DFT (LDA) gives Zr2O (P-3m1, #164) a formation energy per atom of -2.02 eV/atom.
GFN1-xTB (tight binding) gives Pd7In (I4/mmm, #139) (remark: without LO-TO splitting) a top zone-centre optical mode of 185 1/cm.
PET-OMat-S (machine-learned potential) gives W2Ru3PtNi2 (Fmmm) a transverse acoustic velocity v_T in polycrystalline form of 2.986 km s⁻¹ and a Debye temperature from elastic wave velocities of 413.6 K.
DFT (LDA) gives KCd2InTe4 (I-42m, #121) (remark: doubtful: it includes the strain energy of another functional's geometry) a formation energy per atom of -0.39 eV/atom.
DFT-r2SCAN predicts that AuInSe2 (R-3m, #166) has a volume of 27.6 Å³/atom.
DFT-r2SCAN predicts that ordered AgGa0.5Al0.5O2 (P-6m2, #187) has a formation energy per atom of -1.80 eV/atom.
DFT-PBEsol predicts that TiNbRu6 (P4/mmm, #123) has a bulk modulus B_0 of 286 GPa.
DFT-r2SCAN predicts that Cu3Cd (Pm-3m, #221) (same cell size and shape as Au3Cd) has an avg. NN distance r_NN of 2.944 Å and a Cu-site bond length averaged over the 12 nearest neighbours of 2.944 Å.
r2SCAN+SOC predicts that CsLiPtF6 (P312) has a volume of 17.8 Å³/atom.
DFT-PBEsol predicts that ordered Ta2Ga0.5Al0.5C (P-6m2, #187) has a density of states within about 0.2 eV of the Fermi energy of 0.351 states/eV per atom, an isotropic shear modulus μ (Hill approximation) of 129.0 GPa, an aggregate Young's modulus Y (VRH) of 320.6 GPa, a stiffness matrix element C11 of 358.4 GPa, a stiffness matrix element C12 of 116.9 GPa and a stiffness matrix element C13 of 143.9 GPa.
r2SCAN+D3(BJ) gives Te4SbAs3I4 (Cm, #8) a volume of 34.3 Å³/atom.
In experiments on Ga2ZnGeN4 (alloy, P63mc), the band gap is 3.02 eV. DFT-PBEsol predicts that Ga2ZnGeN4 (I-4, #82) has a calculated minimum direct energy gap of 1.512 eV.
DFT-r2SCAN gives ScRhNiZn (F-43m, #216) a volume of 14.1 Å³/atom.
DFT-PBEsol predicts that ordered RbLiSe0.5Te0.5 (P4mm, #99) has a hole effective mass m_h* harmonically averaged over directions of 0.802 m_e, an isotropic shear modulus μ (Hill approximation) of 12.71 GPa, an aggregate Young's modulus Y (VRH) of 31.87 GPa, a stiffness matrix element C11 of 42.24 GPa and a stiffness matrix element C12 of 9.36 GPa.
LAK predicts that Y2SiS (I41/amd, #141) has a density of states within about 0.2 eV of the Fermi energy of 0.135 states/eV per atom.
DFT-PBEsol gives Ca2Ir3As (R-3m) a stiffness matrix element C33 of 256.6 GPa, a stiffness matrix element C44 of 42.80 GPa, a ν_H of 0.322, a longitudinal wave speed c_L in a polycrystal of 4.562 km s⁻¹, a transverse acoustic velocity v_T in polycrystalline form of 2.335 km s⁻¹ and a Debye temperature from elastic wave velocities of 300.8 K.